First-principles data

orthorhombic Sr$_2$Ag$_4$GaSn$_3$ [C222], point defect In$_\text{Sn}$ (4-fold site), site fraction 1/9
functional: rev-vdW-DF2
electronic density of states near the Fermi level (within about 0.4 eV): 0.454 states/eV per atom

CsCl-type iron monoaluminide
functional: DFT (r2SCAN)
electronic density of states near the Fermi level (within about 0.4 eV): 1.021 states/eV per atom
spin polarization near the Fermi level: -79.48 %
largest atomic spin magnetic moment: 0.872 μ_B
experiment: ordered moment 0 μB (for Fe)

B2 PdAl [Pm-3m], Au substituting for Pd, 1 in 16
functional: DFT-PBEsol
electronic density of states near the Fermi level (within about 0.4 eV): 0.328 states/eV per atom

monoclinic Mg$_3$ScZr$_2$ [C2/m], neutral point defect Sc$_\text{Zr}$ (next to 5 Mg, 1 Sc and 6 Zr), supercell of 36 atoms
functional: DFT (r2SCAN)
electronic density of states near the Fermi level (within about 0.4 eV): 0.883 states/eV per atom